Calculated properties

MS2 gives hexagonal Be (space group No. 194) a lattice constant a of 2.260 Å and a lattice constant c of 3.547 Å. Measurements on Be (P63/mmc) find a = 2.27, c = 3.59 Å (hcp, 298 K).
HSEsol predicts that rock-salt HfN (space group No. 225) has a lattice constant a of 4.491 Å. Experiment gives it a = 4.52 Å (fcc).
revPBE+D3 gives orthorhombic ZnY2BaO5 (space group No. 62) a lattice constant a of 12.327 Å, a lattice constant b of 5.712 Å and a lattice constant c of 7.075 Å. In the lab, it shows a = 12.324, b = 5.706, c = 7.068 Å (diffraction, on the paper's own axes).
r²SCAN+rVV10 predicts that Th2Se5 (space group Pbcn) has a lattice constant a of 7.995 Å, a lattice constant b of 10.676 Å and a lattice constant c of 8.005 Å. When Th2Se5 (Pbcn) is measured, a = 7.922, b = 10.716, c = 7.938 Å (diffraction, on the paper's own axes).
r²SCAN+D4 gives tetragonal Au2LaGe2 (space group No. 139) a lattice constant a of 4.452 Å and a lattice constant c of 10.461 Å. When it is measured, a = 4.422, c = 10.45 Å (ThCr2Si2-type tetragonal, 300 K, powder XRD).
r2SCAN predicts that half-Heusler HfCoSb (space group F-43m) has a lattice constant a of 6.021 Å. When HfCoSb (F-43m) is measured, a = 6.038 Å.
optB86b-vdW predicts that CrB-type NbB has a lattice constant a of 3.297 Å, a lattice constant b of 8.731 Å and a lattice constant c of 3.165 Å. As measured, it has a = 3.297, b = 8.722, c = 3.165 Å (on the paper's own axes).
MS2 gives tetragonal zircon BiVO4 (space group I41/amd) a lattice constant a of 7.312 Å and a lattice constant c of 6.412 Å. Measurements on it find a = 7.305, c = 6.463 Å (300 K, synchrotron powder XRD).
B3LYP predicts that cubic Rb2TeI6 (space group No. 225) has a lattice constant a of 12.185 Å.
BLYP predicts that orthorhombic NiYGe3 (space group No. 65) has a lattice constant a of 4.222 Å, a lattice constant b of 21.951 Å and a lattice constant c of 4.201 Å. In experiments on it, a = 4.054, b = 21.52, c = 4.062 Å (orthorhombic SmNiGe3-type, 300 K, Cmmm setting, powder x-ray diffraction with Si reference, on the paper's own axes).
r²SCANh predicts that tetragonal CuBaSF (space group No. 129) has a lattice constant a of 4.098 Å and a lattice constant c of 9.049 Å. When CuBaSF (P4/nmm) is measured, a = 4.123, c = 9.033 Å.
BEEF-vdW gives tetragonal InCsCl3 (space group No. 87) a lattice constant a of 17.597 Å and a lattice constant c of 11.357 Å.